| crystal | space group | case | method | remark | result | experiment |
|---|---|---|---|---|---|---|
| BaAgNiAl5 | C2/m, No. 12 | -1.5% uniaxial strain along [010] | PET-MAD-S 1.6 (machine-learned potential) | - | energy relative to the unstrained cell 1.657 meV/atom; uniaxial stress, positive in tension -1.759 GPa | - |
| CO2 | R-3m, No. 166 | at 1.5 GPa | HSE06+D3 | - | onset of strong absorption (10 per μm) 9.878 eV; reflectance at 589 nm 3.941 %; refractive index at 589 nm 1.495; extinction coefficient at 589 nm 0.000; refractive index at 193 nm 1.622; extinction coefficient at 193 nm 0.000 | CO2 (solid, Pa-3) at ambient pressure: refractive index 1.41 (at 589 nm) |
| Sb4As2TeS3 | Cm, No. 8 | -0.8% uniaxial strain along [010] | vdW-DF-C09 | doubtful: the gap is so narrow that the bands may be crossed or inverted | theoretical band gap 0.1 eV | - |
| HgI | I4/mmm | -3% biaxial strain in the (001) plane | vdW-DF-cx | doubtful: it relaxed to a cell whose proportions differ from the given one's by over 8% | theoretical band gap 0.3 eV | HgI (I4/mmm): band gap 2.37 eV (at 300 K, by optical absorption, on a single crystal) |
| Li2MnCl4 | I-42m, No. 121 | +2.4% biaxial strain in the (001) plane | DD-r²SCANH | - | net moment 0.7 μB/atom | - |
| Ca2BiI | R-3m, No. 166 | on the lattice of Sr2BiI | LDA | - | elastic Debye temperature 150.5 K | - |
| Ti6ZnGa | Pm-3 | +4.5% biaxial strain in the (001) plane | MS2 | - | density of states within about 0.2 eV of the Fermi level 1.058 states/eV per atom | - |
| HfPo | P63/mmc | - | r²SCAN+SOC | - | volume 25 Å³/atom | volume 23.95 Å³/atom (diffraction) |
| Fe3Ir | P4/mmm | +3.6% biaxial strain in the (001) plane | HSE06 | - | theoretical band gap 0.0 eV | - |
| Pb2SeTe | - | 2D slab | LDA | doubtful | ionization energy 4.6 eV | - |
| C9H11ClN2O | P-1, No. 2 | at 2 GPa | r²SCAN+D3(BJ) | doubtful | mean electron mass 4.89 m_e | - |
| Zr2SnSSe5 | Cm, No. 8 | +0.8% biaxial strain in the (001) plane | r²SCAN+D3(BJ) | - | lattice constant a 6.630 Å; lattice constant b 11.42 Å; lattice constant c 6.173 Å; density 5.172 g/cm³; mean distance to the nearest neighbour 2.638 Å; shortest distance from S to its first shell of neighbours 2.537 Å | - |
| Ga6AsP5 | R3, No. 146 | - | PET-OMAD-S (machine-learned potential) | - | lowest optical phonon at the zone centre (negative if imaginary) 66.07 cm⁻¹ | - |
| BaS | P6_3mc, No. 186 | - | PBEsol | - | theoretical smallest direct gap 2.628 eV | BaS (NaCl structure, Fm-3m): smallest direct gap 3.94 eV (2 K, at X) |
| CaScPd2As2 | P-3m1, No. 164 | - | PET-OMat-S (machine-learned potential) | - | energy of formation -1.0 eV/atom | - |
| HfPtNi4 | F-43m, No. 216 | +3.38% shear strain between [001] and [110] | PBEsol | - | density of states within about 0.2 eV of the Fermi level 1.004 states/eV per atom; energy relative to the unstrained cell 4.983 meV/atom; shear stress 3.841 GPa | - |